Simulation summary

## ZrTi3Si4 [Pmmm]
DFT-PBEsol results
theoretical density: 4.804 g/cm^3
mean nearest-neighbour (NN) spacing: 2.625 angstrom
a-axis length: 3.671 angstrom
b lattice parameter: 4.281 angstrom
lattice parameter c: 7.635 angstrom
average distance from the Zr site to its 12 nearest neighbors: 2.810 angstrom

## N₂TiW [R3̄m, No. 166], at 1.5 gigapascals
PET-OMat-S (machine-learned potential) results
cell volume per atom: 9.9 Å^3/atom

## CsCl-type MgPd [Pm3̄m, No. 221], +1% [001] uniaxial strain
DFT (r2SCAN) results
min. optical phonon freq. at Γ (imag. as negative): 244.7 cm-1

## PbHgS2 [P3m1], on the lattice of PbHgSe2
hybrid DFT (HSE06) results
theoretical bandgap: 1.13 eV

## FeNiB2 [Amm2], -1% biaxial strain in the (001) plane
DFT-PBEsol results
cell volume per atom: 7.7 Å^3/atom

## AlCo₂Ga [Fm3̄m, No. 225]
PET-OMat-S (machine-learned potential) results
longitudinal wave speed cL in a polycrystal: 6.054 km s⁻¹
transverse sound velocity vt of the polycrystalline aggregate: 3.217 km s⁻¹
elastic-constant Debye temperature TD: 470.7 K

## B₂NP [R3m, No. 160]
MACE-MPA-0 (machine-learned potential) results
cell volume per atom: 9.0 Å^3/atom

## rhombohedral BaTiO3 [R3m]
DFT (LDA) results
cell volume per atom: 12.4 Å^3/atom
lab value: volume = 12.84 Å³/atom (diffraction)